DFT results

GGA-PBEsol predicts that VSr₃O₄ in #13 has an incompressibility of 107 GPa.
HSE06 predicts that MgK₂GeSe₃S in #8 has a calculated VBM–CBM gap of 3.14 eV.
WC gives double perovskite TaScBa₂O₆ in #225 a volume per atom of 13.8 Å^3/atom.
HSE06 gives AuCuLa₂ in #38 (remark: doubtful: it includes the strain energy of another functional's geometry) an enthalpy of formation of -0.50 eV per atom.
GGA-PBEsol predicts that ZnLiRbO₂ in #156 has a total (electronic + ionic) dielectric constant of 10.5.
GGA-PBEsol predicts that 8H-ZnS in P63mc (at 12 GPa) (remark: without LO-TO splitting) has a top zone-centre optical mode of 397 cm⁻¹. Experiment gives ZnS (F-43m) at ambient pressure a highest zone-centre phonon of 278 cm⁻¹ (at 16 K, by Raman scattering).
GGA-PBEsol predicts that GaInZnSe₃Te in #1 has a volume per atom of 26.8 Å^3/atom.
HSEsol predicts that VO in P4/nmm (+1.5% shear strain between [100] and [001]) has a minimum optical phonon frequency ω_min at the Γ point (imaginary modes negative) of -165.2 cm⁻¹.
GGA-PBEsol gives Rb2YScSe4 in P2/m a volume per atom of 28.1 Å^3/atom.
SCAN0 predicts that ScAlO3 in P21/m has a calculated direct band gap of 8.048 eV.
r²SCAN predicts that Ge₅Si₃ in #6 (remark: without LO-TO splitting) has a top zone-centre optical mode of 411 cm⁻¹.
r²SCAN predicts that BiZn₃Ca₃As₂H₃ in #146 has an enthalpy of formation of -0.69 eV per atom.
HSE06 gives Co₂ScBSi in #107 a minimum optical phonon frequency ω_min at the Γ point (imaginary modes negative) of 221.6 cm⁻¹.
r²SCAN predicts that InHgI in #216 (remark: without LO-TO splitting) has a top zone-centre optical mode of 60 cm⁻¹.
MS2 gives SnAgBa in #187 (remark: doubtful: it includes the strain energy of another functional's geometry) an enthalpy of formation of -0.51 eV per atom.
SevenNet-l3i5 (machine-learned potential) predicts that RbGeSbBr₆ in #149 has a volume per atom of 40.1 Å^3/atom.
MACE-MPA-0 (machine-learned potential) predicts that Al₂MgSiO₆ in #148 (remark: without LO-TO splitting) has a top zone-centre optical mode of 785 cm⁻¹.
HSE06 gives MgLu3Y2 in P4/mmm (on the lattice of MgLa3Y2) a calculated VBM–CBM gap of 0.00 eV.
Hartree-Fock predicts that Ag₂KCs₃Sb₂ in #6 has an incompressibility of 12 GPa.
r²SCAN predicts that Tl₂Y₂SSe₃ in #156 has a directional harmonic mean hole mass ⟨1/m_h*⟩⁻¹ of 0.314 m_e.
r²SCAN gives InZnSr₄ in #123 an enthalpy of formation of -0.26 eV per atom.
HSE06 gives BiAgOTe in #129 a volume per atom of 21.1 Å^3/atom.
LDA predicts that RhVTaTi in #216 has a volume per atom of 14.4 Å^3/atom.
GGA-PBEsol predicts that Al₃In₄PAs₆ in #160 has a directional harmonic mean hole mass ⟨1/m_h*⟩⁻¹ of 0.102 m_e.